Within r2SCAN, the neutral point defect V_O (site 2 of 8) in monoclinic CaLa3Ti4O12 [Pm, #6] (supercell of 40 atoms) is found to have a N(E) within ~0.4 eV of EF of 0.415 states/eV per atom. Within HSE06, monoclinic Ag2SnSb [P2_1/m, #11] is found to have a N(E) within ~0.4 eV of EF of 0.310 states/eV per atom. The (001) surface of BaNiSi [Cmce] (11.3 Å film) was studied in HSE06, where its theoretical band gap equals 0.00 eV. monoclinic Hf8Zr2C7N [Pm, #6] (middle pair) was studied in PET-MAD-S 1.6 (machine-learned potential), where its pair binding energy (negative = bound) equals 0.061 eV. Within HSE06+D3(BJ), the point defect Ga_Zn in monoclinic ZnC2O4 [P2_1/c, #14] (1 of 6 replaced) (remark: doubtful: it includes the strain energy of another functional's geometry) is found to have a substitutional energy of 1.11 eV. Within r2SCAN, monoclinic V6Pd3NiAg2 [C2/m, #12] is found to have a mean nearest-neighbour (NN) distance of silver for a coordination number of 12 of 2.737 angstrom and a mean nearest-neighbour (NN) distance of nickel for a coordination number of 12 of 2.644 angstrom. Within rVV10, the point defect Te_V in 1T-VS2 [P-3m1, #164] (1 of 9 replaced) is found to have a N(E) within ~0.4 eV of EF of 0.554 states/eV per atom, a spin polarization near EF of 16.16 %, a total spin moment ms of the cell of 1.964 Bohr magnetons and a highest spin magnetic moment among all atomic sites of 0.671 Bohr magnetons. Within MACE-MPA-0 (machine-learned potential), the neutral point defect V_La in rhombohedral LaOH [R-3m, #166] (24-atom cell, μi = μi(pure element)) is found to have an E_form of 9.27 eV. The point defect Nb_Sc in scheelite-type ScVO4 [I4_1/a, #88] (1 of 8 replaced) was studied in HSE06, where its theoretical largest gap near EF equals 2.383 eV, its theoretical electronic gap between occupied and empty levels equals 2.383 eV, its total spin moment ms of the cell equals 2 Bohr magnetons and its highest spin magnetic moment among all atomic sites equals 0.782 Bohr magnetons. As measured, undoped ScVO4 (I41/amd) has an optical gap of 3.49 eV (77 K, lowest band of the luminescence excitation spectrum). The neutral point defect V_Ni (6-fold site) in orthorhombic LaNi3Cu [Imma, #74] (supercell of 30 atoms) was studied in PBEsol, where its N(E) within ~0.4 eV of EF equals 0.880 states/eV per atom. The (010) facet of orthorhombic Pt2GeBi [Pbcm, #57] (slab thickness = 7.3 Å) was studied in HSE06, where its workfunction equals 4.48 eV. Within PBEsol, the point defect Te_Se (6-fold site) in hexagonal Nb3Se4 [P6_3/m, #176] (1 of 24 replaced) is found to have a substitutional energy of 1.32 eV. Within PET-OMat-S (machine-learned potential), the (11-20) facet of rhombohedral InGa3AsSb3 [R3m, #160] (slab thickness = 6.5 Å) is found to have a surface energy of 0.39 J/m^2. The (11-20) facet of rhombohedral SrRhZnIn [R3m, #160] (slab thickness = 6.6 Å) was studied in r2SCAN, where its surface energy equals 0.89 J/m^2. The neutral point defect N_i in trigonal W3CrCN3 [P3m1, #156] (supercell of 32 atoms) was studied in vdW-DF-cx, where its N(E) within ~0.4 eV of EF equals 0.458 states/eV per atom. The (100) surface of GaAl4AsSb4 [Imm2] (8.6 Å film) was studied in HSE06, where its electron affinity equals 3.93 eV.